DFT results

Crystal	Space group	System	Method	Remark	Vacuum work function [eV]	measured
cerium hafnium nitride (CeHfN2)	-	(110) film, ~7 Å thick ({100} of the parent cubic lattice)	DFT-PBEsol	-	1.87	-
orthorhombic CoPt2Ni intermetallic	Pmmm	(110) surface, 6.5 Å slab	DFT-r2SCAN	-	5.02	-
LiAuO	I4/mmm	(100) surface, 4.6 Å film	rev-vdW-DF2	-	5.59	-
rhombohedral ordered AlAs0.2Sb0.8(11-20)	R3m	6.4 Å slab	DFT-PBEsol	doubtful	5.00	-
orthorhombic molybdenum vanadium sulfide (MoVS4)	Pmma	sheet, number of layers: 2	DFT (LDA)	-	6.12	-
FeAs4	C2/c	(001) surface, 8.9 Å film	DFT-PBEsol	doubtful	4.87	-
hexagonal PdAg3 intermetallic	P-6m2	(11-20) surface, 8.5 Å slab	DFT-PBE	-	4.25	-
CdI2-type vanadium ditelluride	-	sheet, number of layers: 3	optB86b-vdW	-	4.80	VTe2 (P-3m1): work function = 4.7 eV (film, 1 layer, (001) face, 300 K, synchrotron photoemission)
fcc aluminum(110)	-	12.8 Å slab	PBEsol+D3(BJ)	-	4.21	work function = 4.28 eV (fcc, (110) face)
cubic PtIn2 intermetallic	Fm-3m	(110) surface, 11.3 Å slab	DFT-PBEsol	-	4.41	-
rhombohedral ordered In0.5Ga0.5N(010)	R-3m	4.8 Å slab	DFT-PBE	-	4.69	-
tetragonal Fe3PtPd2 intermetallic	P4/mmm	(110) surface, 7.7 Å slab	DFT-PBE	-	4.65	-
orthorhombic zirconium vanadium silicide (ZrVSi2)	Pmn21	(100) surface, 7.3 Å slab	DFT-PBE	-	3.91	-
HfTiSi2	P21/m	(010) surface, 5.5 Å film	DFT-PBE	-	4.04	-
Bi2Sb2As2Se2Te7	-	iodine incorporated on the selenium sublattice (6-fold site) in a sheet, 1 of 4 replaced	DFT-PBEsol	doubtful	4.30	-
RhAl	-	(110) film, about 8 Å thick	DFT-PBEsol	-	4.91	-
PtSn4	Ccce	(001) surface, 12.8 Å film	DFT-PBEsol	-	4.31	PtSn4 (orthorhombic PtSn4, Ccce): work function = 4.7 eV (film, (010) face, photoemission secondary electron cut-off)
LaSe	-	(001) film, about 9 Å thick	WC	-	2.44	-
cubic Al3Ag intermetallic	Pm-3m	(111) surface, 4.7 Å slab	RPBE	-	3.97	-
rutile-type ruthenium(IV) oxide(001)	-	6.2 Å slab	DFT-r2SCAN	-	4.57	RuO2 (P42/mnm): work function = 4.8 eV
Ni3Al2Sb2	Cm	(010) surface, 5.9 Å film	DFT-r2SCAN	-	4.79	-
TiVSi4	Amm2	(010) surface, 3.5 Å film	DFT-PBEsol	-	4.57	-
delafossite PdCoO2(11-20)	R-3m	4.2 Å slab	DFT-PBE	-	4.45	PdCoO2 (R-3m): work function = 7.8 eV (single crystal, (0001) face, scanning tunnelling microscopy)
PtCu2	P-3m1	(11-20) surface, 6.7 Å film	BLYP	-	4.51	-